Compound; Symmetry; Case; observed; Method; Result
In15 S8 Se16 W1; No. 8; -; -; r2SCAN+rVV10; "shear modulus 7 GPa; Young's modulus 20 GPa"
Mg5 Rh3; No. 139; -; -; r2SCAN+rVV10; volume 15.8 Å³/atom
B1 La1 Pt4; No. 191; (10-12) surface; -; r2SCAN; work function 4.30 eV
B2 Fe1 O6 Y1; No. 148; -; -; HSE06; "largest atomic moment 4.12 μB; magnetisation 0.00 T; lead of parallel spins over the best other order -4 meV per magnetic atom"
SrPd2Ga2; P4/nmm; (104) surface; -; r2SCAN; surface energy 1.01 J/m2
Pa1 Zr2; No. 63; (131) surface; -; r2SCAN+rVV10; work function 3.75 eV
Y2Cr2O7 pyrochlore; -; -; -; r2SCAN; calculated band gap 0.00 eV
Cu2 Mg1 S4 Si1; No. 31; -; -; HSE06 with spin-orbit coupling where it matters, at 300 K; density-of-states mass of the holes in HSE06 1.31 mₑ
ordered GaSb0.125As0.875; No. 216; (110) surface; -; r2SCAN+rVV10; surface energy 0.80 J/m2
B32 Fe8 Ga2 O1 Sc6; No. 8; no spin; -; r2SCAN; "density 4.78 g/cm³; cohesive energy 5.86 eV/atom; states at Fermi level 0.267 per eV per atom"
Co3 Ge4; No. 12; -; -; r2SCAN; "largest atomic moment 1.36 μB; magnetisation 0.00 T; size of the spin polarisation at Fermi level 0.00 %; lead of parallel spins over the best other order -31 meV per magnetic atom"
In1 S3 Y1; No. 62; -; -; r2SCAN; volume 21.1 Å³/atom
Ni9 O10 Zn1; No. 2; -; -; HSE06; "density 6.83 g/cm³; energy above competing phases 16 meV/atom"
Ir2 Sc1 Sn2; No. 59; -; -; r2SCAN+rVV10; "density 11.59 g/cm³; energy above competing phases 24 meV/atom; cohesive energy 5.93 eV/atom; states at Fermi level 0.27 per eV per atom"
Ni2 Ru1 Ta1; No. 63; (041) surface; -; r2SCAN; work function 4.85 eV
Mg1 Sn1 Zn1; No. 186; (20-23) surface; -; r2SCAN; surface energy 0.74 J/m2
Co2MnAl; Fm-3m; -; -; r2SCAN; bulk modulus 197 GPa
Cl1 La4 Sb3; No. 139; -; -; r2SCAN+rVV10; "shear modulus 31 GPa; Young's modulus 79 GPa"
Cu1 Rb2 S4 Ta1; No. 70; -; -; HSE06; calculated least direct gap 3.60 eV
Ba2PrSbO6; R-3; -; -; the free ion's multiplets; free f ion's effective moment at 300 K 3.6 μB
Au4 Ga4 Sr3; No. 71; (103) surface; -; r2SCAN; surface energy 0.78 J/m2
Ca2 P2 Se6; No. 14; -; volume 24.90 Å³/atom (diffraction); r2SCAN+rVV10; volume 24.7 Å³/atom
Ag3 P2 S8 Y1; No. 15; -; -; DD-r2SCANH with spin-orbit coupling; excess of the least direct gap over the band gap by DD-r2SCANH 0.06 eV
Pd3 Se2; No. 155; -; -; r2SCAN+rVV10; volume 18.6 Å³/atom